DFT results

[DFT-PBE] FeCoNi (P3m1, no. 156): unit cell dimension a = 2.499 Å, lattice parameter c = 6.194 Å, mass density = 8.600 g/cm3, average nearest-neighbor distance = 2.499 Å, minimum distance from Ni to its nearest neighbors = 2.499 Å, maximum first-shell bond length around nickel = 2.515 Å
[SevenNet-0 (machine-learned potential)] Ta4Ti3C7 (Cm, no. 8), -1% isotropic strain within the (001) plane: strain energy per atom = 3.010 meV atom⁻¹, half-trace of the in-plane stress tensor (compression negative) = -4.521 GPa
[PBE+D3(BJ)] Ga3AlP4 (Pmm2, no. 25), -1% strain applied along the [001] axis: mean atomic volume = 20 Å^3/atom
[DFT (LDA)] CdGePCl (P3m1): formation enthalpy = -0.1 eV atom⁻¹
[rVV10] Hf5C2N3 (R-3m, no. 166) (remark: doubtful: it includes the strain energy of another functional's geometry): formation enthalpy = -1.5 eV atom⁻¹
[DFT (r2SCAN)] HfTiSe4 (Cmmm, no. 65), +4.5% strain applied along the [100] axis: maximum first-shell bond length around hafnium = 2.848 Å, mean transverse normal strain = -0.612 %
[DFT-PBE] Co2PtPd2Ni3 (Pmm2, no. 25): net magnetic moment μ = 0.9 μB per atom
[PET-OMat-S+D3(BJ) (machine-learned potential)] Cu2BiSbS4 (P2_1/m, no. 11), +1.2% strain applied along the [010] axis: mean atomic volume = 21 Å^3/atom
[DFT-PBE] Ni16Cd6Ge7 (Fm-3m, no. 225): largest local magnetic moment (spin contribution) = 0.000 μB
[PBE+D3(BJ)] WMoS2Se2 (P-6m2, no. 187), -1.5% isotropic strain within the (0001) plane (remark: without LO-TO splitting): highest-frequency Γ mode without LO–TO splitting = 463 cm-1
[DFT (r2SCAN)] AgGaS2 (P-4m2, no. 115): mass density = 4.687 g/cm3, average nearest-neighbor distance = 2.360 Å, unit cell dimension a = 3.736 Å, lattice parameter c = 6.137 Å, shortest interatomic distance involving Ag = 2.545 Å [measured: AgGaS2 (chalcopyrite, I-42d): density 4.72 g/cm³ (X-ray)]
[DFT-PBEsol] Co2Al5 (P6_3/mmc, no. 194), -3% isotropic strain within the (0001) plane: mean atomic volume = 13 Å^3/atom [measured: unstrained Co2Al5 (P63/mmc): volume 13.67 Å³/atom (diffraction)]
[DFT-PBEsol] AgLiBeS2 (I-4m2, no. 119): computed E_g = 1.5 eV
[PET-OMat-S (machine-learned potential)] Ti5Nb2N7 (C2/m): incompressibility = 275 GPa
[PET-OMat-S (machine-learned potential)] orthorhombic tridymite (SiO2) (C222_1, no. 20), -0.8% isotropic strain within the (100) plane: strain energy per atom = 0.647 meV atom⁻¹, half-trace of the in-plane stress tensor (compression negative) = -0.777 GPa
[DFT (LDA)] MnNiP (P-62m, no. 189): net magnetic moment μ = 0.7 μB per atom
[DFT-PBEsol] Sr2Cu3O4Br2 (I4/mmm) (remark: doubtful): net magnetic moment μ = 0.1 μB per atom
[DFT-PBE] HfTiO4 (I-4m2, no. 119) (remark: without LO-TO splitting): highest-frequency Γ mode without LO–TO splitting = 660 cm-1
[SevenNet-l3i5 (machine-learned potential)] 3R-CuInO2: formation enthalpy = -1.1 eV atom⁻¹
[DFT-PBEsol] TaTiN2 (Amm2, no. 38): mean atomic volume = 10 Å^3/atom
[PBE0@PBE] GaAlN2 (R3m, no. 160), [11-20] axis strained by +1.5%, remaining dimensions unchanged: computed minimum direct band gap = 4.509 eV
[PET-OMat-S (machine-learned potential)] TaSiC2 (P3m1, no. 156): elastic stiffness constant C44 = 50.13 GPa, polycrystalline Poisson's ratio ν (Hill average) = 0.309, aggregate compressional wave velocity V_P = 6.267 km/s, transverse wave speed c_T in a polycrystalline solid = 3.295 km/s, θ_D from elastic constants = 474.2 K
[HSE06@PBE] GaAl6NAs6 (Cm): computed minimum direct band gap = 1.380 eV
[DFT-PBEsol] AlSb (Cmcm, no. 63), -1.5% strain applied along the [010] axis (remark: without LO-TO splitting): highest-frequency Γ mode without LO–TO splitting = 245 cm-1 [measured: unstrained AlSb (F-43m): highest zone-centre phonon 319 cm⁻¹ (infrared reststrahlen reflectivity)]
[DFT (LDA)] InAlPBi (R3m, no. 160): mean atomic volume = 28 Å^3/atom
[DFT-PBEsol] MoCrO4 (Cmm2, no. 35), +2% strain applied along the [100] axis: computed E_g = 0.0 eV
[DFT-PBEsol] Mg2PBr (R3m) (remark: doubtful): hole effective mass m_h* harmonically averaged over directions = 0.343 m₀
[DFT-PBEsol] wurtzite GaN (P63mc), +2.4% biaxial strain in the (11-20) plane: minimum optical phonon frequency ω_min at the Γ point (imaginary modes negative) = 135.5 cm-1, mean electronic dielectric constant ε_∞ = 6.124, long-wavelength refractive index n_∞ averaged over polarisation directions = 2.475 [measured: unstrained GaN (P63mc): electronic permittivity 5.35, refractive index 2.33]
[DFT (r2SCAN)] RuPt (R-3m, no. 166), +1% isotropic strain within the (0001) plane: mean atomic volume = 15 Å^3/atom
[PET-MAD-S 1.6 (machine-learned potential)] InGaAl2N4 (Pm, no. 6), -1.2% isotropic strain within the (010) plane: strain energy per atom = 3.942 meV atom⁻¹, half-trace of the in-plane stress tensor (compression negative) = -4.481 GPa
[DFT-PBEsol] OsNi2Si (Fm-3m, no. 225), at the lattice parameters of MnNi2Si (remark: without LO-TO splitting): highest-frequency Γ mode without LO–TO splitting = 266 cm-1
[DFT-PBEsol] WSSe, sheet: average in-plane Young's modulus of the sheet = 136.9 N/m